compound; space group; system; functional; remark; result; experiment
ordered SnS0.5Se1.5; -; atomically thin sheet; HSE06@PBE; doubtful; ionisation energy 6.43 eV; -
ordered Ge0.5Si0.5C; #187; -; DFT-r2SCAN; doubtful: it includes the strain energy of another functional's geometry; formation enthalpy 0.53 eV atom⁻¹; -
rutile NiF2; P42/mnm; -1.2% biaxial strain in the (001) plane; LAK; -; largest on-site spin moment 1.757 μ_B; unstrained NiF2 (tetragonal, P42/mnm): ordered moment = 2 μB (for Ni, 23 K)
wurtzite indium arsenide; -; -; GFN1-xTB (tight binding); without LO-TO splitting; highest phonon wavenumber at q = 0 (without LO–TO splitting) 232 1/cm; InAs (P63mc): highest zone-centre phonon = 217.2 cm⁻¹ (nanostructure, 78 K, Raman scattering)
rutile tantalum dioxide; #136; -; DFT-PBE; -; electronic DOS in a window of about ±0.2 eV centered on the Fermi energy 0.398 states/eV per atom; -
Sb4GaVO10; #8; -0.8% (001) biaxial strain; PET-OMat-S (machine-learned potential); -; average volume per atom 15.2 Å³ per atom; -
Ag3As (silver arsenide); #25; under biaxial strain of +2% in the (001) plane, other dimensions fixed; DFT-PBEsol; -; "electronic DOS in a window of about ±0.2 eV centered on the Fermi energy 0.308 states/eV per atom; Fermi-surface average of v_F 7.430 10⁵ m/s; E(ε) − E(0) 9.110 meV atom⁻¹; mean in-plane normal stress in the tension-positive convention 4.227 GPa"; -
WSeTe; -; atomically thin sheet, +3% equibiaxial in-plane strain; DFT-PBEsol; -; calculated band gap 1.13 eV; -
beta-TaNO; #14; -; DFT (LDA); doubtful; directionally averaged hole effective mass (harmonic mean) 1.210 m₀; -
ZnGeO2; #99; with the lattice vectors of SnGeO2; r2SCAN+rVV10; -; calculated band gap 1.47 eV; -
CrZrHfN3; #107; -; SCAN; -; average volume per atom 11.1 Å³ per atom; -
TaW2CN2; #156; -; PET-OMat-S (machine-learned potential); without LO-TO splitting; highest phonon wavenumber at q = 0 (without LO–TO splitting) 701 1/cm; -
AgCoO2; P4/mmm; -; BLYP; not the ground state; net spin moment 0.79 μB per atom; -
Ta5NbN3; #8; -2% (001) biaxial strain; DFT-r2SCAN; -; average volume per atom 13.0 Å³ per atom; -
HgZnS2; P2; -1.2% uniaxial strain along [001]; PET-OMAD-S (machine-learned potential); -; "E(ε) − E(0) 0.546 meV atom⁻¹; uniaxial stress (tension positive) -0.751 GPa"; -
Ba2ZrPbO6; #123; -; SevenNet-0 (machine-learned potential); -; bulk modulus 120 GPa; -